Simulation summary

Experiment gives MgSiN2 (Pna21) a band gap of 5.6 eV (X-ray emission and absorption). HSE gives chalcopyrite MgSiN2 a calculated band gap of 4.74 eV.
HSE gives SrCaCu2N2 (P-4m2) a calculated band gap of 1.01 eV.
HSE predicts that BiBr3 (C2/m) has a calculated band gap of 3.49 eV.
When Ag3AsO4 (P-43n) is measured, the optical gap is 1.55 eV (from a Tauc plot for direct transitions, at an unstated temperature, by diffuse reflectance, on a powder). HSE predicts that Ag3AsO4 (I-42m) has a calculated band gap of 1.26 eV.